Computed values

According to RPBE, magnesium rhodium hydride (MgRh2H6) (space group I4/mmm) (compare: mixture) has a volume in RPBE of 11.13 Å³ per atom and a formation energy in RPBE of -0.008 eV per atom.
According to HSE06 hybrid DFT, PtBr4 (space group P2/c) has a computed least direct gap of 1.93 eV.
At the DFT (PBE) level, the Y-Sc-Mg-Zn compound YScMgZn (space group F-43m) shows a density of 4.06 g/cm³, an energy above competing phases of 66 meV/atom, a cohesive energy of 2.91 eV/atom and a states at Fermi level of 1.13 per eV per atom.
According to r2SCAN meta-GGA, BaCa2MgSi2O8 (space group P-3) has a bulk modulus of 114 GPa.
According to r2SCAN+rVV10, vanadium phosphorus triselenide (space group R-3) has a computed least direct gap of 1.56 eV.
At the r2SCAN+rVV10 level, cesium sodium phosphide (Cs2NaP) (space group R3m) shows a density of 3.45 g/cm³, an energy above competing phases of 17 meV/atom and a cohesive energy of 1.93 eV/atom.
At the r2SCAN+U level, cesium mercury iron fluoride (Cs2HgFeF6) (space group Fm-3m) shows a formation energy of -2.52 eV per atom.
Experiment gives Nd3Co11B4 (P6/mmm) an ordered moment of 1.7 μB (for Nd, 2 K, 2e site, neutron diffraction) and a saturation moment per atom of 0.6778 μB (experimental value quoted from Kowalczyk and Jezierski). According to r2SCAN meta-GGA, Nd3Co11B4 (space group P6/mmm) (remark: 4f moments left out) has a largest atomic moment of 1.97 μB, a magnetisation of 0.52 T, a size of the spin polarisation at Fermi level of 62 % and a lead of parallel spins over the best other order of 5 meV per magnetic atom.
In experiments on CdGeAs2 (I-42d), the band gap is 0.57 eV. According to HSE06 hybrid DFT, chalcopyrite CdGeAs2 (space group I-42d) has a computed band gap of 0.52 eV.
According to DD-RSH-CAM with spin-orbit coupling, PbCl2 (space group Fm-3m) has a computed excess of the least direct gap over the band gap by DD-RSH-CAM of 1.09 eV.
According to HSE06 hybrid DFT, HoScO2Br2 (space group P2/c) (remark: 4f levels left out) has a computed band gap of 4.56 eV.
At the r2SCAN meta-GGA level, Ba2BiNbO6 (space group R-3) shows a formation energy of -2.69 eV per atom.
When InN (wurtzite, P63mc) is measured, the formation enthalpy is -19.3 kJ/mol. At the r2SCAN meta-GGA level, InN (space group P63/mmc) shows a formation energy of 0.35 eV per atom.
According to r2SCAN meta-GGA, Zr2TiSi6 (space group Cmcm) has a density of 4.63 g/cm³, an energy above competing phases of 10 meV/atom, a cohesive energy of 5.51 eV/atom and a states at Fermi level of 0.23 per eV per atom.
At the r2SCAN meta-GGA level, the Pr-Fe-Co compound PrFeCo4 (space group P-6m2) shows a density of 8.15 g/cm³, an energy above competing phases of 75 meV/atom and a states at Fermi level of 0.67 per eV per atom.
At the r2SCAN+U level, uranium oxide (U5O13) (space group Pbam) shows a bulk modulus of 177 GPa.
At the HSE06 hybrid DFT level, ZrSe2I2 (space group C2/m) shows a computed least direct gap of 1.95 eV.
At the r2SCAN meta-GGA level, titanium beryllium arsenide (TiBeAs) (space group I4/mmm) shows a density of 5.40 g/cm³, an energy above competing phases of 210 meV/atom, a cohesive energy of 4.29 eV/atom and a states at Fermi level of 0.46 per eV per atom.
At the HSE06+D3 level, zirconium diselenide (space group P-3m1) shows a formation energy of -1.54 eV per atom.
According to DFT (PBE), Ti2B2N (space group R-3m) (no spin) has a volume of 9.0 Å³ per atom.
At the r2SCAN meta-GGA level, BaPd5Al3 (space group Cmcm) shows a magnetic moment of 0.00 μB per atom.
According to r2SCAN+U, Fe2O2Cl (space group C2/m) has a formation energy of -1.40 eV per atom.
At the r2SCAN meta-GGA level, Rb2Zr(BO3)2 (space group R-3m) shows a computed least direct gap of 4.06 eV.
According to r2SCAN meta-GGA, scandium manganese aluminum germanide (ScMn6Al2Ge4) (space group P6/mmm) has a volume of 14.9 Å³ per atom.